Simulation summary

According to PBE+D3(BJ), hexagonal MgAg₃ in P6₃/mmc has an atomic volume of 17.0 Å3/atom. Experimentally, MgAg3 (Pm-3m) has a volume of 17.34 Å³/atom (diffraction).
At the GFN1-xTB (tight binding) level, orthorhombic SiGe in Pmma (+3.6% [001] uniaxial strain) shows an atomic volume of 23.4 Å3/atom.